DFT results

Formula  Space group  System  Functional  Remark  Result  observed
RbMgP  P4/nmm  -  r2SCAN  -  ΔE$_f$ -0.78 eV atom⁻¹  -
Mn$_3$PtB  Pm$\bar{3}$m, #221  -  r2SCAN  -  maximum atomic magnetic moment μ$_{max}$ 3.16 Bohr magnetons; magnetization 0.00 T; spin polarization ratio at the Fermi energy (absolute value) 0.00 %; lowest energy among non-FM spin configurations, referenced to FM -83 meV per magnetic atom  -
Zn2CrN3  Cmc21  (010) surface  r2SCAN  -  surface formation energy 1.23 J m⁻²  -
Sr5P3  R-3m  -  r2SCAN  -  mass per unit volume 3.53 g/cm^3; cohesive energy 3.53 eV atom⁻¹; total density of states (TDOS) at E$_F$ 0.253 per eV per atom  -
K$_4$HfTi$_3$Te$_8$  R$\bar{3}$m, #166  -  r2SCAN  -  mass per unit volume 4.99 g/cm^3; energy relative to competing phases 12 meV per atom; cohesive energy 3.69 eV atom⁻¹; total density of states (TDOS) at E$_F$ 0.30 per eV per atom  -
TiMo$_4$Ga$_2$  Pmm2, #25  -  r2SCAN  -  V/N 15.1 Å³/atom  -
Mo$_2$O$_2$BrCl$_5$  Cm, #8  -  r2SCAN+U+rVV10  -  magnetic moment 0.00 μ_B/atom  -
CdZn$_2$TeSe$_2$  Cc, #9  -  r2SCAN+rVV10  -  computed energy band gap 1.40 eV  -
MgTa$_2$N$_4$  P6$_3$mc, #186  -  r2SCAN  -  magnetic moment 0.00 μ_B/atom  -
Li$_2$SiTeO$_6$  R3, #146  -  AFQMC on cohesion (against r2SCAN)  -  auxiliary-field quantum Monte Carlo correction to the cohesive energy 0.01 eV atom⁻¹  -
Ba$_2$BiAlO$_6$  Fm$\bar{3}$m, #225  -  r2SCAN  -  V/N 13.4 Å³/atom  -
KTa$_{20}$Te$_{10}$  I4/m, #87  -  r2SCAN  -  G 19 GPa; Young modulus 48 GPa  -
Ni$_2$ScNbO$_6$  P4/nmm, #129  -  r2SCAN+U  -  V/N 13.8 Å³/atom  -
U5Co3Ni  P3m1  (01-13) surface  r2SCAN  -  surface formation energy 1.70 J m⁻²  -
ScSbS$_3$  I4/mmm, #139  -  r2SCAN+rVV10  -  mass per unit volume 4.16 g/cm^3; energy relative to competing phases 292 meV per atom; cohesive energy 4.22 eV atom⁻¹; total density of states (TDOS) at E$_F$ 0.36 per eV per atom  -
zinc-blende SnSi  -  -  r2SCAN  -  mass per unit volume 4.48 g/cm^3; cohesive energy 3.81 eV atom⁻¹  -
GaAl2V3O12  C2  (112) surface  r2SCAN  -  surface formation energy 0.74 J m⁻²  -
WO$_2$Cl$_2$  Pmc2$_1$, #26  -  r2SCAN+U+rVV10  -  G 19 GPa; Young modulus 47 GPa  -
NiZrF$_7$  Cc, #9  -  r2SCAN+U+rVV10  -  V/N 12.2 Å³/atom  -
TiW$_2$O$_6$  P2$_1$/c, #14  -  r2SCAN+U  -  magnetic moment 0.00 μ_B/atom  -
FePtSi$_2$  Pmc2$_1$, #26  -  PBEsol  -  V/N 12.9 Å³/atom  -
LaBiFe$_2$O$_6$  R3, #146  -  HSE06  -  computed energy band gap 3.26 eV  LaBiFe2O6 (orthorhombic perovskite, Pnma): band gap = 2.17 eV (ceramic, UV-Vis-NIR diffuse reflectance)
Ba$_2$TaO$_5$  Pnma, #62  -  r2SCAN  -  V/N 15.6 Å³/atom  -
Sn$_2$(PO$_4$)F  P$\bar{1}$, #2  -  r2SCAN+rVV10  -  ΔE$_f$ -2.11 eV atom⁻¹  -
MnCo3  P4/mmm  (112) surface  r2SCAN  -  surface formation energy 2.62 J m⁻²  -
LaHfO$_2$(AsO$_4$)  C2/c, #15  -  r2SCAN+rVV10  -  mass per unit volume 7.19 g/cm^3; energy relative to competing phases 44 meV per atom; cohesive energy 6.47 eV atom⁻¹  -
Rb$_4$PtC$_2$I$_2$  C2/m, #12  -  r2SCAN+rVV10  -  bulk elastic modulus 17 GPa  -
Y2FeS4  Fd-3m  -  r2SCAN+rVV10  -  ΔE$_f$ -1.80 eV atom⁻¹  -
TiMn3Ir4  Cmmm  -  SCAN  the magnetic order is undecided  maximum atomic magnetic moment μ$_{max}$ 3.52 Bohr magnetons; magnetization 0.33 T; spin polarization ratio at the Fermi energy (absolute value) 5 %  -
CoGaGeO$_5$  Pnma, #62  -  r2SCAN+U  -  ΔE$_f$ -1.70 eV atom⁻¹  -
alpha-MoSi2  I4/mmm  -  PBEsol  -  magnetic moment 0.00 μ_B/atom  -
Ru2VO7  P21/c  -  r2SCAN+rVV10  -  maximum atomic magnetic moment μ$_{max}$ 0.91 Bohr magnetons; magnetization 0.00 T; spin polarization ratio at the Fermi energy (absolute value) 0.00 %; lowest energy among non-FM spin configurations, referenced to FM -77 meV per magnetic atom  -